Ag<sub>3</sub>Y<sub>2</sub>LaF<sub>12</sub> (P-6, no. 174) by HSE06 → computed band gap E<sub>g</sub> 4.7 eV
Zr<sub>2</sub>ON<sub>2</sub> (Pbca, no. 61) by r²SCAN → atomic volume 13 Å3/atom
Zr<sub>2</sub>Tb<sub>4</sub>N<sub>5</sub> (P-3m1, no. 164) by r²SCAN → atomic volume 15 Å3/atom
IrTi<sub>15</sub>O<sub>32</sub> (C2, no. 5) by r²SCAN+U → heat of formation -3.1 eV/atom
Ti<sub>2</sub>Hf<sub>2</sub>C<sub>3</sub> (C2/m, no. 12) by r²SCAN → computed band gap E<sub>g</sub> 0.0 eV
U3Hf5C8 (C2/m) by PBEsol → heat of formation -0.6 eV/atom
Pt<sub>2</sub>As<sub>3</sub> (R-3c, no. 167), slab: large by RPBE (remark: −0.15 eV on another face) → RPBE adsorption energy of H 0.22 eV
SnGeSe4 (I-4) by HSE06 → computed minimum direct energy gap 2.23 eV, computed band gap with SOC 2.14 eV
Bi<sub>16</sub>AgLu<sub>15</sub>O<sub>48</sub> (P1, no. 1) by r²SCAN → shear modulus 40 GPa, modulus of elasticity 97 GPa
FeSi<sub>15</sub>H<sub>14</sub> (P3, no. 143) by r²SCAN → atomic volume 15 Å3/atom
Zn5Ga16Sn3Sb24 (P2) by r²SCAN → heat of formation -0.2 eV/atom
LaI2 (P-3m1) by r²SCAN+D4 (remark: the magnetic order is undecided) → net magnetization 0.0 Bohr magnetons per atom
NaNi2CoO4 (Cmmm) by r²SCAN+U+rVV10 → atomic volume 9 Å3/atom
rutile GeO2 (P42/mnm) by r²SCAN → computed band gap E<sub>g</sub> 2.4 eV; vs measured: band gap = 4.68 eV (rutile, 10 K, optical absorption)
Bi<sub>2</sub>Ca<sub>4</sub>O (Pnma, no. 62) by HSE06 with spin-orbit coupling → computed band gap E<sub>g</sub> 0.7 eV
α-hexacelsian (barium aluminosilicate) by r²SCAN → crystal density 3.28 g/cm³, signed distance to the hull of all other phases (positive above) -46 meV per atom, crystal binding energy relative to isolated atoms 6.45 eV/atom; vs measured: BaAl2Si2O8 (celsian, monoclinic, C2/c): density = 3.4 g/cm³